Ag$_{3}$Pb (space group Fm-3m, cubic); SevenNet-l3i5 (machine-learned potential); highest zone-centre vibration of the computed cell: 93.45 cm⁻¹
K2As2SnS6 (space group P-3), Cl substituting for S, 16.7% Cl; PBE+D3; calculated widest gap near the Fermi level: 0.867 eV; calculated gap between filled and empty levels: 0.000 eV [experiment: undoped K2As2SnS6 (P-3): band gap 1.89 eV (powder, diffuse reflectance)]
MoW3Te8 (space group Pm), Br substituting for Te (site 7 of 8), 6.25% Br; r2SCAN+D3(BJ); lattice constant a: 6.258 Å; lattice constant b: 3.498 Å; lattice constant c: 14.26 Å; mean distance from the doped site to its 3 nearest neighbours: 2.797 Å; change in volume per atom: -0.062 %
RuVO$_{4}$(100) slab (space group Cmmm, orthorhombic), 9.8 Å film; GGA-PBE; calculated band gap: 0.0 eV
NbSn$_{2}$(010) slab (space group Fddd, orthorhombic), 4.9 Å film; GGA-PBE; density of states within about 0.2 eV of the Fermi level: 0.670 states/eV per atom
2H-tin(IV) sulfide (space group P-3m1, trigonal), two-dimensional (2D) nanosheet, 3 layers; PBE+D3; calculated band gap: 1.4 eV [experiment: SnS2 (P-3m1): band gap 2.27 eV (monolayer)]
TaNbMo$_{3}$(11-20) slab (space group R3m, rhombohedral), 6.8 Å film; GGA-PBE; work function: 4.6 eV
scheelite-type zirconium orthosilicate; r²SCAN; calculated widest gap near the Fermi level: 4.737 eV; calculated gap between filled and empty levels: 4.737 eV [experiment: ZrSiO4 (phase not stated): band gap 6.5 eV (approximate)]
Sc$_{2}$YAlSi$_{4}$O$_{14}$ (space group C2, monoclinic); GGA-PBEsol (remark: doubtful: the cell and its end members may not have kept one structure); energy of mixing from ScYSi2O7 and ScAlSi2O7 in the C2 structure: 24.02 meV/atom
tetragonal ordered In0.25Ga0.25Al0.5N (space group I-4, no. 82), neutral gallium monovacancy, 40 atoms/cell; GGA-PBE; net spin moment of the cell: 3 μB; largest spin moment on one atom: 0.217 μB
Co$_{2}$Cu(11-20) slab (space group P-3m1, trigonal), 6.2 Å film; GGA-PBEsol; density of states within about 0.2 eV of the Fermi level: 0.960 states/eV per atom; spin polarisation near the Fermi level: -65.60 %; largest spin moment on one atom: 1.816 μB
In$_{3}$Ga$_{3}$Se$_{4}$Te$_{2}$ (space group Cm, monoclinic); HSE06@PBE; calculated band gap: 1.0 eV
Mg$_{3}$MnO$_{4}$ (space group Pm-3m, cubic), Cr$_{\mathrm{Mn}}$ center, 1 in 4; GGA-PBEsol; lattice constant a: 4.257 Å; mean distance from the doped site to its 6 nearest neighbours: 2.094 Å; change in volume per atom: -0.349 %
alpha-cristobalite SiO2 (space group P41212), (001) surface, 7.1 Å film; LDA; ionization potential: 8.4 eV [experiment: SiO2 (amorphous): ionisation energy 9.4 eV]
PtNiSi2 (space group P4mm), (110) surface, 9.2 Å film; GGA-PBE (remark: doubtful: it includes the strain energy of another functional's geometry); surface energy: 0.6 J/m²
In$_{4}$N$_{3}$Sb (space group Pmm2, orthorhombic); PET-MAD-S 1.6 (machine-learned potential); volume: 19 Å³ per atom
TaNbP2 (space group Pc), (010) surface, 9.4 Å film; r²SCAN; work function: 3.8 eV
alpha-germanium(II) sulfide; PBE0@PBE; calculated band gap: 2.3 eV [experiment: band gap 1.7 eV (approximate value)]
Cl3 Cs2 I3 Pt1 (space group R3m); SevenNet-l3i5 (machine-learned potential) (remark: without LO-TO splitting); highest zone-center phonon frequency: 280 cm⁻¹
3C-carborundum(110) slab (space group F-43m, cubic), 6.2 Å film, hydrogen-capped; GGA-PBE; electron affinity: 2.7 eV
AgCrTe2 (space group R3m), (11-20) surface, 6.2 Å film; GGA-PBE; largest spin moment on one atom: 3.205 μB
NbWSe4 (space group P-6m2), Bi substituting for W, 1 in 4; r²SCAN; density of states within about 0.4 eV of the Fermi level: 0.492 states/eV per atom
In$_{5}$P$_{4}$As(100) slab (space group I-4m2, tetragonal), 6.4 Å film; MACE-MPA-0+D3(BJ) (machine-learned potential); surface energy: 0.8 J/m²
CsKPtCl3Br3 (space group R3m), Na substituting for K, 1 in 4; vdW-DF-cx; calculated widest gap near the Fermi level: 1.550 eV; calculated gap between filled and empty levels: 1.550 eV
PtPdSi2 (space group P21/m), (010) surface, 3.6 Å film; LDA; surface energy: 1.5 J/m²
Sb$_{2}$SeTe$_{2}$ (space group R3m, rhombohedral); r2SCAN+D4; mean electron effective mass: 0.12 electron masses
AgBiS(010) slab (space group Pnma, orthorhombic), 6.6 Å film; GGA-PBE; mean distance to the nearest neighbour: 2.477 Å; distance between the film's outermost nuclei: 4.636 Å; shortest distance between two atoms: 2.381 Å
M'-yttrium orthotantalate(010) slab (space group P2/c, monoclinic), 16.3 Å film; GGA-PBEsol; electron affinity: 3.6 eV
magnesium metasilicate (space group C2/m, monoclinic); mBJ; mean electron effective mass: 0.44 electron masses
ZnSnSb2 (space group I-42d); r²SCAN; volume: 32 Å³ per atom
Pb$_{3}$S$_{2}$Se (space group P-3m1, trigonal); GGA-PBEsol; calculated gap between filled and empty levels: 0.177 eV
CSi$_{5}$ (space group P-6m2, hexagonal), As$_{\mathrm{Si}}$ center (site 5 of 5), 1 in 30; r²SCAN; substitution energy: 0.2 eV